How well do first-principles methods describe BaNi2V2O8 (R-3)?

### Volume
| source | value | notes |
|---|---|---|
| experiment | 12.58 Å³/atom | diffraction |
| experiment | 12.55 Å³/atom | diffraction |
| GGA-PBEsol | 12.24 Å³/atom | calculated |
| GGA-PBE | 13.05 Å³/atom | calculated |
| CHGNet 0.3.0 (machine-learned potential) | 13.41 Å³/atom | calculated |
| r²SCAN | 12.58 Å³/atom | calculated |
| PBE+U | 13.19 Å³/atom | calculated |
| r2SCAN+U | 12.68 Å³/atom | calculated |
| r2SCAN+rVV10 | 12.3 Å³/atom | calculated |